First-principles data

Within vdW-DF-cx, ordered Mg0.5Hg0.25Zn0.25Te in Cm, #8 is found to have an atomic volume of 33.2 A^3/atom.

Within r2SCAN+D3(BJ), ZnAl2Se4 (zinc aluminum selenide) in R-3m, #166 (biaxially strained by +1% in the (0001) plane) is found to have an atomic volume of 23.6 A^3/atom. In experiments on unstrained ZnAl2Se4 (I-4), the volume is 23.58 Å³/atom (diffraction).

Within MACE-MPA-0 (machine-learned potential), K3CeSb2S8 in P21/c, #14 is found to have an atomic volume of 31.2 A^3/atom.

Within DFT-PBEsol, ordered Cd0.625Mg0.375Se0.75Te0.25 in R3m, #160 is found to have an atomic volume of 28.9 A^3/atom.

Lu8O8H7F in R3m, #160 (external pressure of 15 GPa) was studied in DFT-r2SCAN, where its atomic volume equals 10.7 A^3/atom.

FeCo3Si2 in C2/m, #12 (ordered C2/m structure with 47% unlike-atom pairs) was studied in DFT-r2SCAN (remark: doubtful), where its atomic volume equals 10.8 A^3/atom.

ordered Cd0.2Zn0.8O in I4/mmm, #139 (biaxially strained by -1% in the (001) plane) was studied in DFT-HSE06, where its atomic volume equals 10.5 A^3/atom.

La3Pd4Ga4 in Immm, #71 was studied in DFT-r2SCAN, where its atomic volume equals 21.6 A^3/atom.

Mg3Cd2HgTe6 in Cm, #8 was studied in DFT-PBEsol, where its atomic volume equals 33.9 A^3/atom.

Within DFT-r2SCAN, HfMo2VN4 in Cm, #8 is found to have an atomic volume of 10.2 A^3/atom.

Within rev-vdW-DF2, HfSnPtSe6 in R3, #146 (external pressure of 3 GPa) is found to have an atomic volume of 22.8 A^3/atom.

Cu7In in Fm-3m, #225 was studied in MS1, where its atomic volume equals 12.5 A^3/atom.

BaTiSb2 in Cmcm was studied in DFT-PBEsol, where its atomic volume equals 29.9 A^3/atom.

Within SevenNet-l3i5 (machine-learned potential), Co5Al3 in Cmmm, #65 is found to have an atomic volume of 11.5 A^3/atom.

Within CHGNet 0.3.0 (machine-learned potential), B20 MnSi in P213 is found to have an atomic volume of 11.3 A^3/atom. Experimentally, it has a volume of 11.82 Å³/atom (diffraction).

Within r2SCAN+D3(BJ), InGa2TeSe2 in P3m1 (at 2 GPa) is found to have an atomic volume of 26.4 A^3/atom.

Hg5SnSe5Te in Pmm2 was studied in GAM, where its atomic volume equals 35.3 A^3/atom.

LiNbO3-type ZnTiO3 in R3c (+1.2% uniaxial strain along [0001]) was studied in DFT-PBEsol, where its atomic volume equals 10.3 A^3/atom.

Within N12, Pb2CdSnTe4 in P2/m is found to have an atomic volume of 31.7 A^3/atom.

MgPb2Zn3Te6 in P3m1 was studied in DFT-HSE06, where its atomic volume equals 34.9 A^3/atom.

SnBr2 (tin(II) bromide) in Pnma, #62 (uniaxial strain ∥ [001]: +1.5%) was studied in r2SCAN+rVV10, where its atomic volume equals 31.4 A^3/atom.

Within DFT-PBEsol, GaSb (gallium antimonide) in Pa-3, #205 (biaxially strained by -0.8% in the (111) plane) is found to have an atomic volume of 25.7 A^3/atom.

Within DFT-HSE06, CuNiPt2 in P-1, #2 (remark: doubtful) is found to have an atomic volume of 13.8 A^3/atom.

Within DFT-r2SCAN, Ir4Pt5 in I4/mmm, #139 is found to have an atomic volume of 14.9 A^3/atom.

Mg2HgO3 in P2/m was studied in WC, where its atomic volume equals 11.4 A^3/atom.

Within DFT (LDA), velikite (Cu2HgSnS4) (external pressure of 8 GPa) is found to have an atomic volume of 18.7 A^3/atom.

ordered Al0.25Ga0.75P0.5As0.5 in R3m, #160 was studied in DFT-r2SCAN, where its atomic volume equals 21.5 A^3/atom.

YCuPb in P63/mmc, #194 was studied in DFT-r2SCAN, where its atomic volume equals 22.6 A^3/atom.

Al2CuInO5 in P3m1, #156 was studied in r2SCAN+rVV10, where its atomic volume equals 10.5 A^3/atom.

TaNb2Co2Al7 in Cm was studied in DFT-PBEsol, where its atomic volume equals 14.7 A^3/atom.

Rh7Pt in Fmm2 was studied in PET-OMat-S (machine-learned potential), where its atomic volume equals 14.3 A^3/atom.

Within DFT-r2SCAN, Sr4Sn3O10 in I4/mmm, #139 is found to have an atomic volume of 14.0 A^3/atom.